Simulation summary

Au2AgCu (space group P4/mmm)
functional: HSE06 hybrid DFT
volume: 16.2 A^3/atom

ZrSi4C5 (space group I-4)
functional: vdW-DF3-opt1
volume: 11.5 A^3/atom

Nb2W (space group I4/mmm)
functional: DFT (PBEsol)
bulk modulus K: 222 GPa

S2ScTl (space group P63/mmc)
functional: HSE06 hybrid DFT
calculated bandgap: 1.47 eV
experimental value: band gap = 1.51 eV (optical)

LaN3W (space group Pmc21)
functional: DFT (PBEsol)
volume: 12.7 A^3/atom

PNS (space group P32)
functional: r²SCAN+D4
static dielectric constant κ: 10.1

Ca2Sn2SbP (space group P4mm)
functional: LDA (VWN)
mean density of states in a window of roughly ±0.2 eV centred on E_F: 0.245 states/eV per atom

Ba2Cu3 (space group R-3m)
functional: BEEF-vdW
mean density of states in a window of roughly ±0.2 eV centred on E_F: 0.539 states/eV per atom

Hf2OPbS5Sr (space group Imm2)
functional: DFT (PBEsol)
average nearest-neighbor distance around S (CN = 2): 2.517 Å

ordered In0.125Ga0.875Se0.75S0.25 (space group P3m1)
functional: rVV10
electron effective mass m*: 0.08 m_e

Br6MnNa2Sn (space group R3)
functional: DFT-LDA
remark: doubtful: it includes the strain energy of another functional's geometry
formation enthalpy: -1.22 eV atom⁻¹

Al2InP3 (space group Pmn21)
functional: r2SCAN meta-GGA
transverse wave speed c_T in a polycrystalline solid: 3.729 km s⁻¹
Debye temperature from elastic constants: 440.3 K